CrSe₂, atomically thin sheet, bilayer, parallel stacking, Se above subsurface Se
functional: r²SCAN+rVV10
electronic density of states near the Fermi level (within about 0.2 eV): 0.593 states/eV per atom
spin polarization near the Fermi level: 57.58 %
maximum spin magnetic moment on a single atom: 2.634 μ_B
interlayer binding energy E_b of the two sheets: 0.398 J m-2

LaYO₃ [P3m1, no. 156], (1+1) SL
functional: PBE
ρ: 6.018 g/cm^3
average nearest-neighbor distance ⟨d_NN⟩: 2.333 angstrom
cell length a: 3.812 angstrom
cell length c: 6.047 angstrom
average distance from La to its 7 nearest neighbors: 2.499 angstrom
average distance from Y to its 7 nearest neighbors: 2.445 angstrom

Co₂NiPtCu₄ [P4mm, no. 99], (1+1) SL
functional: EAM (force field)
K_0: 137 GPa

TaVCo6 [Cmmm], 1 + 1 superlattice
functional: PBEsol
average distance from Ta to its 12 nearest neighbors: 2.528 angstrom

vacancy-ordered double perovskite Cs2SnBr6 [Fm-3m]
functional: r2SCAN
remark: doubtful
orientationally averaged effective hole mass (harmonic average): 1.310 m_e

ordered Hf₀.₅Zr₀.₅C [C2/m, no. 12]
functional: PBEsol
ρ: 9.773 g/cm^3
average nearest-neighbor distance ⟨d_NN⟩: 2.314 angstrom
cell length a: 10.88 angstrom
b-axis length: 3.280 angstrom
cell length c: 5.681 angstrom
conventional-cell β: 100.0 °

InGaTe2, sheet, two layers, turned 180°, Te over Te
functional: PBE+D4
computed minimum direct energy gap: 1.156 eV

Ga4SbPAs2 [Pc], 2 + 2 superlattice
functional: PBEsol
ρ: 5.178 g/cm^3
average nearest-neighbor distance ⟨d_NN⟩: 2.424 angstrom
cell length a: 6.982 angstrom
b-axis length: 8.102 angstrom
cell length c: 6.982 angstrom
conventional-cell β: 109.2 °

CoPtNi₂ [P2/m, no. 10]
functional: PBEsol
electronic density of states near the Fermi level (within about 0.4 eV): 1.339 states/eV per atom
spin polarization near the Fermi level: -60.72 %
maximum spin magnetic moment on a single atom: 1.713 μ_B

La₂SbF₂Cl [P4mm, no. 99]
functional: PBE
heat of formation: -2.68 eV per atom

FeSeS [Pmn21]
functional: mBJ
CBM effective mass: 0.81 m_e

rock-salt PbSe [Fm-3m]
functional: GW (G0W0@PBE)
computed bandgap energy: 0.67 eV
measured: band gap = 0.26 eV (rocksalt, direct)

ZrTaCP [P4/mmm]
functional: MACE-MPA-0 (machine-learned potential)
heat of formation: -0.55 eV per atom

CdAg [P6̄m2, no. 187], (1+1) SL
functional: PBE
remark: doubtful
directionally averaged resistivity–mean free path product: 8.873 10⁻¹⁶ Ω m²
(ρλ)_ab: 8.487 10⁻¹⁶ Ω m²

TaS2, sheet
functional: rev-vdW-DF2
heat of formation: -1.19 eV per atom

ordered Hf₀.₅Ti₀.₅SeS [P3m1, no. 156]
functional: r²SCAN+D3(BJ)
ρ: 5.619 g/cm^3
average nearest-neighbor distance ⟨d_NN⟩: 2.521 angstrom
cell length a: 3.587 angstrom
cell length c: 11.89 angstrom
average distance from S to its 3 nearest neighbors: 2.474 angstrom

sinoite (Si₂N₂O)
functional: LDA
volume per atom: 11.8 Å³ per atom
measured: volume = 11.81 Å³/atom (diffraction)

TaVNb₂C₂N₂ [Pm, no. 6], (1+1) SL
functional: LAK
computed bandgap energy: 0.00 eV

WS₂, atomically thin sheet, two monolayers stacked with a 180° twist, sulfur above tungsten
functional: HSE06@PBE
computed bandgap energy: 1.88 eV

InGaAl2AsP2Sb [Pm], 1 + 1 superlattice
functional: PET-MAD-S 1.6 (machine-learned potential)
K_0: 63 GPa

fcc La [Fm-3m]
functional: PBEsol
electronic density of states near the Fermi level (within about 0.4 eV): 1.612 states/eV per atom
orientationally averaged unscreened plasma frequency: 5.868 eV
directionally averaged resistivity–mean free path product: 7.266 10⁻¹⁶ Ω m²

Hf₂CN [P4/nmm, no. 129], (4+4) SL
functional: PBE
volume per atom: 12.1 Å³ per atom

NbWAlC [P6₃mc, no. 186]
functional: PBEsol
electronic density of states near the Fermi level (within about 0.4 eV): 0.418 states/eV per atom

Fe₂MnCoB₄ [Pm, no. 6], (2+2) SL
functional: PBE
total magnetic moment per atom: 0.54 μB per atom